Simulation summary

Crystal, Space group, Case, experiment, Functional, Remark, Result
trigonal TaNbN2, P321, -, -, PET-OMAD-S (machine-learned potential), -, E_f -1.31 eV atom⁻¹
TiSi, Cmmm, "Zr substituting for Ti, 12.5% Zr", -, rev-vdW-DF2, -, density of states N(E) averaged over approximately E_F ± 0.4 eV 0.563 states/eV per atom
indium monobismuthide, -, "(100) slab, about 12 Å thick, with Sb for the outermost Bi", -, GGA-PBE, -, electron work function 4.18 eV
hexagonal HfZr3N4, P-6m2, -, -, PET-OMAD-S (machine-learned potential), -, elastic stiffness coefficient c44 138.9 GPa
LiNbO3-type lithium metatantalate, -, "neutral tantalum-on-lithium antisite, 40-atom cell, from the pure elements", -, SevenNet-l3i5 (machine-learned potential), -, E_f 3.86 eV
cubic strontium disilicide(001), -, 9.8 Å film, bulk SrSi2 (P4132): band gap 0.04 eV (infrared optical conductivity), GGA-PBE, -, calculated band gap 0.00 eV
Bi2Br3I3, Cm, "sheet, 1 layer", -, GGA-PBE, doubtful, valence band maximum below the vacuum level 6.56 eV
orthorhombic Au2PbP2, Cmcm, "substitutional silicon on the lead site, 1 in 6", -, GGA-PBEsol, -, cell length a 3.205 Å; length of lattice vector b 11.34 Å; lattice constant c 11.19 Å; average distance from the impurity site to the 9 nearest atoms 3.049 Å; volume change per atom -1.361 %
HfTiO4, I-4m2, "neutral Hf vacancy, 30-atom cell", -, PBEsol+U, -, net spin magnetization integrated over the cell 4 μ_B; largest atomic spin magnetic moment 0.978 μ_B
In2S2Se, C2, -, -, PET-OMat-S (machine-learned potential), -, volume per atom 24.2 A^3/atom
rhombohedral HgZnS2(11-20), R3m, 8.1 Å film, -, Stillinger-Weber (force field), -, surface formation energy 0.87 J/m^2
trigonal Sr2H3I(11-20), P-3m1, 10.6 Å film, -, LDA, -, valence band maximum below the vacuum level 3.80 eV
Mo2SSe3, Cm, "sheet, 3 layers", -, r²SCAN+rVV10, -, calculated band gap 0.92 eV
elemental antimony, -, "(0001) slab, about 11 Å thick, with Bi for the outermost Sb", -, PBE+D3(BJ), doubtful, electron work function 3.94 eV
monoclinic Cd3ZnS3Se, Pm, "substitutional silver on the zinc site, 1 in 4", -, LDA, doubtful: it includes the strain energy of another functional's geometry, substitution energy 2.24 eV
orthorhombic ZrTiSi2(100), Pmn21, 5.6 Å film, -, GGA-PBE, -, surface formation energy 1.81 J/m^2